At the r²SCAN level, a (001) film of Nb8Pd (about 14 Å thick ({110} on the underlying cubic axes), with Zr for the outermost Nb) shows an electronic density of states near the Fermi level (within about 0.2 eV) of 1.404 states/eV per atom.

At the r²SCAN level, the CoNi₃ (11-20) surface (#187) (6.1 Å film) shows an electron work function of 4.43 eV.

At the PBEsol level, Cs3BAs2 (C2/c) shows a bulk modulus B_0 of 15 GPa.

According to PBEsol, GdNbO4 (C2/c) has an a-axis lattice constant of 7.053 Å, a lattice constant b of 11.03 Å, a unit-cell edge length c of 5.083 Å, a density of 6.995 g cm⁻³, an average nearest-neighbor distance ⟨d_NN⟩ of 1.957 Å and a conventional-cell β of 131.0 deg. Experiment gives it b = 11.09 Å (diffraction, on the paper's own axes).

According to SevenNet-l3i5 (machine-learned potential), Cd₈Te₃Se₄S (#8) has a polycrystalline shear modulus in the Voigt-Reuss-Hill approximation of 12.21 GPa, an aggregate Young's modulus Y (VRH) of 33.23 GPa, a highest Gamma-point phonon wavenumber of the calculated cell of 224.5 cm^-1, an energy relative to the composition-weighted average of Cd₂SeS and Cd₂TeSe in their Pmc21 forms of 8.474 meV atom⁻¹, a ν_VRH of 0.361 and a v_L (polycrystal) of 3.244 km/s.

According to PBEsol, ScAg₃P₂O₈ (#12) has a highest Gamma-point phonon wavenumber of the calculated cell of 1079 cm^-1.

According to PBEsol, the K₂CdSnS₄ (0 0 1) surface (#121) (13.4 Å film) has an electron affinity of 5.51 eV.

According to LAK, substitutional As on the Ge site (AsGe) (site 1 of 3) in ordered Si₀.₅Ge₀.₅ (#187) (1 in 24) (remark: doubtful: the moment doesn't fit the electron count, so bands are partly filled on this k-mesh) has a net spin magnetisation per cell of 0.556 μ_B and a maximum atom-resolved spin moment of 0.025 μ_B.